Within hybrid DFT (HSE06), GaPO<sub>4</sub> [I-4, #82] is found to have a calculated minimum direct band gap of 7.040 eV. In the lab, GaPO4 (P3121) shows a band gap of 7.1 eV.
Cs<sub>2</sub>HfCl<sub>4</sub>Br<sub>2</sub> [C2/m, #12] (+3% (100) biaxial strain, out-of-plane dimension fixed) was studied in hybrid DFT (HSE06), where its calculated minimum direct band gap equals 5.023 eV.
brookite TiO<sub>2</sub> (sheared by +6.75% between the [100] and [001] axes) was studied in r2SCAN0, where its calculated minimum direct band gap equals 4.978 eV, its strain energy per atom equals 17.98 meV/atom and its shear stress equals 8.085 GPa. Experiment gives unstrained TiO2 (brookite, Pbca) a band gap of 3.0 eV.
Cd<sub>2</sub>Be<sub>2</sub>S<sub>3</sub>Se [R3m, #160] was studied in hybrid DFT (HSE06), where its calculated minimum direct band gap equals 2.649 eV.
Within hybrid DFT (HSE06), Ca<sub>3</sub>BN<sub>3</sub> [P4/mmm, #123] is found to have a calculated minimum direct band gap of 1.432 eV.
Within ωB97X, Y<sub>2</sub>Se<sub>3</sub> [C2/m, #12] is found to have a calculated minimum direct band gap of 6.996 eV.
TlHfS2Cl [P21/m] (-3% uniaxial strain along [010]) was studied in hybrid DFT (HSE06), where its calculated minimum direct band gap equals 2.155 eV.
Ga<sub>3</sub>Al<sub>2</sub>BAs<sub>6</sub> [P3m1, #156] was studied in HISS, where its calculated minimum direct band gap equals 1.116 eV.